{"formula": "yttrium scandium silicide (Y3ScSi3)", "sg": "Cc", "xc": "r2SCAN meta-GGA", "crystallographic density Dx [g/cm3]": 4.19, "E_compound − E_competing phases [meV/atom]": 21, "crystal binding energy relative to isolated atoms [eV/atom]": 5.17, "total DOS at the Fermi energy [per eV per atom]": 0.70}
{"formula": "Mg2Mo3O8", "sg": "P63mc", "xc": "HSE06 hybrid DFT", "heat of formation [eV/atom]": -2.26}
{"formula": "VRu2B", "sg": "P-1", "xc": "r2SCAN meta-GGA", "V/N [Å3/atom]": 11.3}
{"formula": "Ta-Co compound TaCo3", "sg": "R-3m", "measured": "volume 12.21 Å³/atom (diffraction)", "xc": "r2SCAN meta-GGA", "V/N [Å3/atom]": 11.8}
{"formula": "ZrTi3CrMn3Fe4", "sg": "R3m", "xc": "r2SCAN meta-GGA", "heat of formation [eV/atom]": -0.12}
{"formula": "Ca2Os2O7", "sg": "Imm2", "xc": "r2SCAN meta-GGA", "heat of formation [eV/atom]": -2.02}
{"formula": "CsCuCoF6", "sg": "C2/c", "xc": "r²SCAN+U", "G-modulus [GPa]": 26, "Young's modulus (Y) [GPa]": 68}
{"formula": "PtO(SO4)", "sg": "P-1", "xc": "r²SCAN+rVV10", "V/N [Å3/atom]": 11.0}
{"formula": "manganese technetium oxide (Mn2TcO6)", "sg": "P-31m", "xc": "r2SCAN meta-GGA", "E_compound − E_competing phases [meV/atom]": -4}
{"formula": "Sc2BC2F", "sg": "Pnma", "case": "(111) slab", "xc": "r2SCAN meta-GGA", "remark": "perhaps lowered by a distortion", "surface formation energy [J m-2]": 1.29}
{"formula": "niobium vanadium oxide (NbV7O8)", "sg": "C2/m", "xc": "r²SCAN+U", "crystallographic density Dx [g/cm3]": 5.89, "E_compound − E_competing phases [meV/atom]": 155}
{"formula": "vanadium beryllium boride (V4BeB4)", "sg": "I4/mmm", "xc": "r2SCAN meta-GGA", "G-modulus [GPa]": 205, "Young's modulus (Y) [GPa]": 484}
{"formula": "BiFe3O6", "sg": "Pna21", "xc": "r²SCAN+U", "maximum local magnetic moment [Bohr magnetons]": 3.93, "Js [T]": 0.00, "energy advantage of parallel spin alignment over the best alternative arrangement [meV per magnetic atom]": -190}
{"formula": "SrFeO(BO3)", "sg": "Pnma", "xc": "r²SCAN+U", "largest altermagnetic band splitting [eV]": 0.15, "average altermagnetic (AM) splitting of opposite-spin bands [eV]": 0.026, "energy of the lowest non-altermagnetic order relative to the lowest altermagnetic order [meV per magnetic atom]": 2.9}
{"formula": "AuNbSbTe4", "sg": "Cmcm", "xc": "r²SCAN+rVV10", "crystallographic density Dx [g/cm3]": 7.43, "E_compound − E_competing phases [meV/atom]": 85, "crystal binding energy relative to isolated atoms [eV/atom]": 3.56, "total DOS at the Fermi energy [per eV per atom]": 0.39}
{"formula": "lutetium manganese cobalt silicide (LuMnCoSi2)", "sg": "P4/nmm", "case": "(103) slab", "xc": "GGA-PBEsol", "surface formation energy [J m-2]": 2.06}
{"formula": "vanadium palladium antimonide (V3PdSb3)", "sg": "P21/c", "xc": "r²SCAN+rVV10", "theoretical energy band gap [eV]": 0.00}
{"formula": "CuInGe2P4", "sg": "P-42c", "xc": "r²SCAN+rVV10", "crystallographic density Dx [g/cm3]": 4.54, "E_compound − E_competing phases [meV/atom]": 29, "crystal binding energy relative to isolated atoms [eV/atom]": 3.80, "total DOS at the Fermi energy [per eV per atom]": 0.00}
{"formula": "tin molybdenum telluride (Sn2MoTe5)", "sg": "Cm", "xc": "r²SCAN+rVV10", "theoretical energy band gap [eV]": 0.00}
{"formula": "zirconium niobium molybdenum nitride (Zr2NbMoN4)", "sg": "Pmn21", "xc": "r2SCAN meta-GGA", "V/N [Å3/atom]": 11.2}
{"formula": "BaH2", "sg": "P63/mmc", "measured": "BaH2 (Pnma): volume 18.54 Å³/atom (diffraction)", "xc": "r2SCAN meta-GGA", "V/N [Å3/atom]": 17.1}
{"formula": "Hf2Mn2CoGa", "sg": "C2/m", "xc": "r2SCAN meta-GGA", "heat of formation [eV/atom]": -0.33}
{"formula": "calcium gallium antimonide (Ca4Ga5Sb10)", "sg": "Pmc21", "case": "no spin", "xc": "r2SCAN meta-GGA", "V/N [Å3/atom]": 29.6}
{"formula": "SrMgIn2O5", "sg": "Pnnm", "xc": "r2SCAN meta-GGA", "crystallographic density Dx [g/cm3]": 5.97, "E_compound − E_competing phases [meV/atom]": 52, "crystal binding energy relative to isolated atoms [eV/atom]": 4.85}